DFT results

NaScW2O8 (space group P-3m1), on the lattice of NaAlW2O8
functional: r²SCAN+rVV10
median energy of the optical transitions: 8.332 eV

NiRuY2Ge4 (space group Amm2, orthorhombic)
functional: GGA-PBEsol
density: 7.219 g/cm³
mean distance to the nearest neighbour: 2.519 Å
lattice constant a: 4.163 Å
lattice constant b: 4.107 Å
lattice constant c: 16.90 Å
mean distance from the Ru site to its 5 nearest neighbours: 2.427 Å

AlSc2 (space group P63/mmc, hexagonal), under biaxial strain of -0.5% in the (10-10) plane
functional: r²SCAN
density of states within about 0.2 eV of the Fermi level: 1.178 states/eV per atom
energy relative to the unstrained cell: 0.496 meV/atom
mean in-plane stress, positive in tension: -0.724 GPa

Ba3Ge2Si2 (space group Immm, orthorhombic), under biaxial strain of +1.5% in the (001) plane
functional: r²SCAN
longest distance from Ge to its first shell of neighbours: 2.515 Å
strain normal to the (001) plane: -0.698 %

CdLiKS2 (space group C2/m, monoclinic)
functional: LMBJ
remark: doubtful
hole mass (harmonic mean over directions): 1.198 m_e

CdH2F4 (space group Fddd, orthorhombic)
functional: EV93
mean electron effective mass: 0.53 m_e

GaCoVRu (space group F-43m, cubic), at the lattice parameters of RuFeCoGa
functional: DFT-LDA
computed band gap: 0.0 eV

Cr2V12SiGe (space group Fm-3, cubic)
functional: vdW-DF2
density of states within about 0.4 eV of the Fermi level: 1.107 states/eV per atom

GaInCu2Pt4 (space group P4/mmm, tetragonal), at the lattice parameters of Pt4Ag2InGa
functional: r²SCAN
density of states within about 0.4 eV of the Fermi level: 0.322 states/eV per atom

WNbNaO6 (space group P-421m, tetragonal), under biaxial strain of -0.5% in the (001) plane
functional: HSE
lattice constant a: 4.714 Å
lattice constant c: 10.02 Å
density: 5.903 g/cm³
mean distance to the nearest neighbour: 1.900 Å
shortest distance from Nb to its first shell of neighbours: 1.887 Å
longest distance from Nb to its first shell of neighbours: 2.056 Å

TiNAt (space group Pmmn, orthorhombic)
functional: r²SCAN+D3(BJ)
density: 6.911 g/cm³
mean distance to the nearest neighbour: 2.312 Å
lattice constant a: 3.566 Å
lattice constant b: 3.966 Å
lattice constant c: 9.235 Å
mean distance from the Ti site to its 4 nearest neighbours: 2.022 Å

Sc8AsP5Se2 (space group Immm, orthorhombic), at the lattice parameters of Sc8AsP5S2
functional: r²SCAN
density of states within about 0.4 eV of the Fermi level: 0.240 states/eV per atom

AlGa2N2P (space group Imm2, orthorhombic), under biaxial strain of +1% in the (010) plane
functional: HSE
computed band gap: 1.1 eV

orthorhombic-I ZrO2, under biaxial strain of +0.8% in the (001) plane
functional: rigid-ion Morse (force field)
volume: 11 Å³/atom
experiment: unstrained ZrO2 (P21/c): volume 11.74 Å³/atom (diffraction)

CuIn2PtO6 (space group R3)
functional: MACE-MPA-0 (machine-learned potential)
formation energy: -1.1 eV/atom

PtNiAl2 (space group P4/mmm)
functional: r²SCAN
volume: 13 Å³/atom